We ran SCAN+rVV10 on the (010) monoclinic CaGa4 surface [No. 12] (film thickness 12.1 Å) and found that its calculated band gap is 0.0 eV.
When rhombohedral ordered PbS0.5Te0.5 [No. 160] is calculated with LDA, the calculated band gap is 1.0 eV.
We ran HSE06 on the (001) surface of LaNi4In6 [I-42m] (9.5 Å film) and found that its calculated band gap is 0.0 eV.
We ran HSE06 on a (110)-cut slab of FrTlCl3 (≈8 Å thick, Cl → I substitution at the outermost Cl sites) and found that its calculated band gap is 1.3 eV.
We ran SOGGA11-X on triclinic MgZn2Hg2Se2Te3 [No. 1] and found that its calculated band gap is 2.7 eV.
When tetragonal ordered Mg0.8Zn0.2Ag [No. 123] is calculated with HSE12, the calculated band gap is 0.0 eV.
When the (001) cubic CoAl12 surface [No. 204] (film thickness 11.1 Å) is calculated with HSE06, the calculated band gap is 0.0 eV.
When the (010) triclinic CsVSSe2 surface [No. 2] (film thickness 19.7 Å) is calculated with HSE06 (remark: doubtful: the cell may not be fully relaxed), the calculated band gap is 1.5 eV.
We ran HSE06 on monoclinic Cr5Mn [No. 12] and found that its calculated band gap is 0.0 eV.
We ran HISS on the (010) orthorhombic Ag2Cu7Al3 surface [No. 44] (film thickness 11.1 Å) and found that its calculated band gap is 0.0 eV.
We ran PBEsol on Lu2W3O12 [C2/c] and found that its calculated band gap is 3.6 eV.
We ran HSE06 on the (110) tetragonal TiNbO4 surface [No. 109] (film thickness 4.7 Å) and found that its calculated band gap is 0.0 eV.
When monoclinic Ti2MnS6 [No. 12] is calculated with LDA, the calculated band gap is 0.0 eV.
When tetragonal YCo2Si2 [No. 139] is calculated with r²SCAN, the calculated band gap is 0.0 eV.
We ran r²SCAN on the (100) orthorhombic MgZn4S4Se surface [No. 44] (film thickness 5.8 Å) and found that its calculated band gap is 2.6 eV.
We ran PBEsol on the (100) orthorhombic Ti5Cr surface [No. 65] (film thickness 4.5 Å) and found that its calculated band gap is 0.0 eV.
We ran HSEsol on CaAu2Al [R-3m] and found that its calculated band gap is 0.0 eV.
We ran PBEsol on tetragonal BaMg3La2 [No. 123] and found that its calculated band gap is 0.0 eV.
When Ta4GaB [P4/mcc] is calculated with HSE12, the calculated band gap is 0.0 eV.
When a (110) slab of orthorhombic nickel(II) molybdate (NiMoO4) [No. 63] (film thickness 14.1 Å) is calculated with r2SCAN+rVV10 (remark: doubtful: the run may have ended in a false, metastable or unconverged electronic or spin state), the calculated band gap is 1.4 eV. In the lab, bulk NiMoO4 (C2/m) shows a band gap of 2.0 eV.
When the (110) surface of Mg5IrPd4 [P4/mmm] (9.0 Å film) is calculated with HSE06, the calculated band gap is 0.0 eV.
We ran HSE06 on the (110) orthorhombic Si2CGe surface [No. 42] (film thickness 4.9 Å) and found that its calculated band gap is 0.6 eV.
We ran r2SCAN+D3(BJ) on rhombohedral Ag2RuBr6 [No. 148] and found that its calculated band gap is 0.0 eV.
When a (101) slab of tetragonal iron diindium tetrasulfide (FeIn2S4) [No. 121] (film thickness 9.9 Å) is calculated with HSE06 (remark: doubtful), the calculated band gap is 1.6 eV. In the lab, bulk FeIn2S4 (alloy, Fd-3m) shows a band gap of 1.45 eV (80 K, optical transmission).
When orthorhombic In2SnTeO8 [No. 65] is calculated with HISS+SOC, the calculated band gap is 3.6 eV.
We ran r2SCAN+SOC on the (110) cubic IrRhAl2 surface [No. 225] (film thickness 8.4 Å) and found that its calculated band gap is 0.0 eV.
We ran HSE12 on triclinic Cd3HgMg2O6 [No. 1] and found that its calculated band gap is 2.2 eV.
We ran vdW-DF3-opt2 on skutterudite YRu4P12 and found that its calculated band gap is 0.0 eV. Experimentally, it has a band gap of 0 eV (filled skutterudite, a metal, no gap).
When the (11-20) rhombohedral BaRhCu2 surface [No. 166] (film thickness 6.4 Å) is calculated with HSE06, the calculated band gap is 0.0 eV.
When the (11-20) trigonal MgPb2S2Se surface [No. 164] (film thickness 8.1 Å) is calculated with HISS, the calculated band gap is 2.5 eV.
When Ta3Nb3Pt2 [R32] is calculated with MS2, the calculated band gap is 0.0 eV.
We ran PBEsol on a (010)-cut slab of CdNiF4 (film thickness ca. 10 Å, Miller indices {110} in the underlying tetragonal lattice, H substitution at the outermost F positions) and found that its calculated band gap is 0.0 eV.